First-principles data

compound	space group	theory	remark	result	lab value
Ga2SnV4O10F2	Cm	r2SCAN+U	the magnetic order is undecided	maximum on-site magnetic moment 1.53 μB; magnetization 0.18 T; magnetic energy difference ΔE = E_other − E_FM (lowest-energy other order) -2 meV per magnetic atom	-
palladium vanadium oxide PdV4O9	P4/n	r2SCAN+U	-	maximum on-site magnetic moment 0.69 μB; magnetization 0.00 T; magnetic energy difference ΔE = E_other − E_FM (lowest-energy other order) -83.3 meV per magnetic atom	-
intermetallic Mn17Fe12	I-43m	r2SCAN	-	maximum on-site magnetic moment 3.74 μB; magnetization 0.18 T; abs(P(E_F)) 5 %	-
barium carbide Ba3C	P6_3/mcm	r2SCAN+D3	-	maximum on-site magnetic moment 0.06 μB; magnetization 0.00 T; abs(P(E_F)) 0.00 %	-
Fe3GeTe2	P6_3/mmc	r2SCAN	the magnetic order is undecided	maximum on-site magnetic moment 2.80 μB; magnetization 0.68 T; abs(P(E_F)) 28 %; magnetic energy difference ΔE = E_other − E_FM (lowest-energy other order) 4 meV per magnetic atom	ordered moment 1.625 μB (for Fe, saturation moment per Fe at 0 K), saturation moment per atom 0.7391 μB (2 K, vibrating-sample magnetometry)
MgCrCo2P2	P21/m	r2SCAN	-	maximum on-site magnetic moment 2.81 μB; magnetization 0.00 T; abs(P(E_F)) 0.00 %; magnetic energy difference ΔE = E_other − E_FM (lowest-energy other order) -104 meV per magnetic atom	-
Mn2FeC	P21/c	r2SCAN	-	maximum on-site magnetic moment 2.83 μB; magnetization 0.57 T; abs(P(E_F)) 3 %; magnetic energy difference ΔE = E_other − E_FM (lowest-energy other order) -66 meV per magnetic atom	-
strontium nickel oxide Sr2NiO4	Fd-3m	r2SCAN	-	maximum on-site magnetic moment 2.03 μB; magnetization 0.44 T; abs(P(E_F)) 100 %; magnetic energy difference ΔE = E_other − E_FM (lowest-energy other order) 7 meV per magnetic atom	-